| Crystal | Space group | Case | Method | Remark | Result | measured |
|---|---|---|---|---|---|---|
| MgScPt | P-62m | (10-10) surface, 12.3 Å film | hybrid DFT (HSE06) | - | workfunction 3.34 eV | - |
| Al3Co2 | I4/mmm | - | PET-OMat-S (machine-learned potential) | - | atomic volume 12.4 Å3/atom | - |
| (001)-oriented NaAsS2 surface | C2/c | 8.2 Å film | vdW-DF2 | - | computed band gap Eg 1.12 eV | bulk NaAsS2 (P21/c): band gap 2.23 eV |
| (11-20)-oriented ordered Ba0.5Ca0.5AuAs surface | P-3m1 | 8.9 Å film | DFT (r2SCAN) | doubtful: it includes the strain energy of another functional's geometry | γ_surf 0.79 J m-2 | - |
| Sn5AgSb4 | Fmmm | point defect Al_Sn (next to 1 Ag and 5 Sb), 1 in 15 | BEEF-vdW | doubtful: it includes the strain energy of another functional's geometry | ΔE_sub 0.25 eV | - |
| VZr2Te6 | C2/m | two-dimensional crystal, 2 layers | HSE06+D3(BJ) | - | density of states within about 0.2 eV of the Fermi energy 0.181 states/eV per atom; spin polarisation near the Fermi level 10.85 %; highest spin moment of any atom 2.038 μB | - |
| (100)-oriented InCuAu2 surface | I4/mmm | 6.3 Å film | DFT (r2SCAN) | - | average nearest-neighbor distance 2.760 Å; film thickness measured between the outermost atomic centers 4.921 Å; shortest interatomic distance d_min 2.668 Å | - |
| Cs6Fe2O5 | Cm | Al substituting for Fe (site 1 of 2), 1 in 4 | SCAN0 | - | computed electronic gap between occupied and empty levels 2.120 eV; net spin magnetisation per cell 3 μB; highest spin moment of any atom 3.608 μB | - |
| TaNbC2 | P31m | neutral Nb interstitial, 36-atom cell | DFT (r2SCAN) | - | density of states within about 0.4 eV of the Fermi energy 0.454 states/eV per atom | - |
| SnAuCu4 | C2 | - | HISS | doubtful | Au5Sn–Cu5Sn mixing energy (R32 endmembers as reference) -36.59 meV atom⁻¹ | - |
| Ir2CaGe2 | I4/mmm | neutral point defect V_Ge, 25-atom cell, from the pure elements | DFT (PBEsol) | - | defect formation enthalpy ΔHf 3.26 eV | - |
| ScNbO4 (scandium orthoniobate) | C2/m | (110) slab, 11.1 Å film | hybrid DFT (HSE06) | - | γ_surf 0.70 J m-2 | - |
| (11-20)-oriented CuAg3Co2 surface | P3m1 | 8.1 Å film | DFT (PBEsol) | - | average nearest-neighbor distance 2.464 Å; film thickness measured between the outermost atomic centers 7.174 Å; shortest interatomic distance d_min 2.196 Å | - |
| Sc3Hf3MnBi2 | P-62m | - | DFT (r2SCAN) | - | density of states within about 0.4 eV of the Fermi energy 0.705 states/eV per atom; spin polarisation near the Fermi level 27.94 %; highest spin moment of any atom 2.355 μB | - |
| Pb3CdSeTe3 | Amm2 | (010) surface, 22.0 Å film | hybrid DFT (HSE06) | - | ionization potential (IP) 4.81 eV | - |
| (101)-oriented Au4Sr5Ge surface | P4/mmm | 11.0 Å film | DFT (PBEsol) | doubtful | density of states within about 0.2 eV of the Fermi energy 0.642 states/eV per atom | - |
| TiV2Si6 | C222 | (001) surface, 19.1 Å film | DFT (LDA) | - | density of states within about 0.2 eV of the Fermi energy 0.556 states/eV per atom | - |
| RuNbC | P4/nmm | - | DFT (PBEsol) | - | elastic constant C33 533.8 GPa; elastic constant C44 162.2 GPa; VRH Poisson's ratio 0.251; vL (polycrystal) 7.474 km s⁻¹; polycrystalline shear wave velocity 4.312 km s⁻¹; elastic Debye temperature θD 621.5 K | - |
| ordered Mg0.375Cd0.625Te | Pm | neutral point defect V_Mg (site 1 of 3), 32-atom cell, from the pure elements | DFT (r2SCAN) | - | defect formation enthalpy ΔHf 4.13 eV | - |
| InSbSe3 | P3m1 | two-dimensional crystal, 3 layers | HSE06+D3 | - | computed direct gap Eg,dir 0.795 eV | bulk InSbSe3 (Pnma): band gap 0.92 eV (optical measurement) |
| CaNb2O6 (calcium metaniobate) | C2/m | (010) slab, 3.8 Å film | SG4 | - | electron affinity (EA) 3.55 eV | - |
| Al2Cr3WC2 | P3m1 | - | DFT (r2SCAN) | - | density of states within about 0.2 eV of the Fermi energy 0.702 states/eV per atom; polycrystalline shear modulus in the Voigt-Reuss-Hill approximation 143.9 GPa; Young's modulus E in the Hill approximation 351.7 GPa; elastic constant C11 401.1 GPa; elastic constant C12 101.7 GPa; elastic constant C13 126.9 GPa | - |
| Ir3Ti4 | - | (10-10)-oriented film, about 13 Å thick | HISS | - | computed band gap Eg 0.00 eV | - |
| Al3RuZr3Ge2 | P31m | point defect Ga_Ge, 1 in 6 | PBEsol+DMFT | - | largest lasting magnetic moment of any d shell in the paramagnetic regime 0.040 μB; maximum equal-time d-shell moment 1.424 μB | - |